{"formula": "ceria (CeO2)", "sg": "Fm-3m", "xc": "vdW-DF2", "remark": "without LO-TO splitting", "highest zone-center phonon [cm⁻¹]": 406, "experiment": "highest zone-centre phonon 464 cm⁻¹ (cubic fluorite, ceramic, 300 K, Raman scattering)"}
{"formula": "KTP-type TlTiO(PO4)", "xc": "DFT-PBEsol", "electronic permittivity": 4.58}
{"formula": "Eu3S4", "sg": "I-43d", "xc": "HSEsol", "spin moment of Eu [μB]": 6.37}
{"formula": "Cr2AlC MAX phase", "sg": "P63/mmc", "xc": "MS2", "bulk modulus [GPa]": 169, "experiment": "bulk modulus 138 GPa (polycrystal, ultrasonic speeds of sound)"}
{"formula": "monoclinic Ga2S3", "xc": "vdW-DF2", "remark": "without LO-TO splitting", "highest zone-center phonon [cm⁻¹]": 350, "experiment": "highest zone-centre phonon 407 cm⁻¹ (powder, Raman scattering)"}
{"formula": "cubic spinel CdIn2O4", "xc": "SCAN", "computed band gap [eV]": 1.50}
{"formula": "Tl3VS4", "sg": "I-43m", "xc": "revTPSS", "lattice constant a [Å]": 7.528, "experiment": "a = 7.51 Å"}
{"formula": "RuGa2", "sg": "Fddd", "xc": "DFT-PBE", "formation energy [eV per atom]": -0.38, "experiment": "formation enthalpy -123 kJ/mol (give or take 0.017, by direct synthesis calorimetry)"}